Computed values

| crystal | symmetry | system | functional | volume [Å3/atom] | experiment |
|---|---|---|---|---|---|
| PrN | P63mc | - | GGA-PBE | 21.0 | PrN (Fm-3m): volume 17.07 Å³/atom (diffraction) |
| Os6ZnB3 | P-6m2 | - | GGA-PBE | 12.0 | - |
| TiPt | I41/amd | - | GGA-PBE | 15.6 | TiPt (Pm-3m): volume 16.26 Å³/atom (diffraction) |
| CaHfNi4Si4 | P4/mmm | - | r2SCAN meta-GGA | 14.2 | - |
| Fe2SiP | Pmn21 | no spin | r2SCAN meta-GGA | 11.1 | - |
| Gd2Sn | P63/mmc | - | r2SCAN meta-GGA | 28.3 | - |
| Mg2OsIr3 | P63/mmc | no spin | r2SCAN meta-GGA | 16.1 | - |
| Mn2VO5 | C2/c | - | PBE+U | 12.9 | - |
| Cs2AgCuO2 | C2/m | - | r2SCANh | 27.9 | - |
| Mg2Ni3Bi | P-3m1 | - | r2SCAN meta-GGA | 14.9 | - |
| CsAl2NbO6 | P-1 | - | r2SCAN meta-GGA | 14.1 | - |
| Ta2ReCo | Fm-3m | no spin | r2SCAN meta-GGA | 15.2 | - |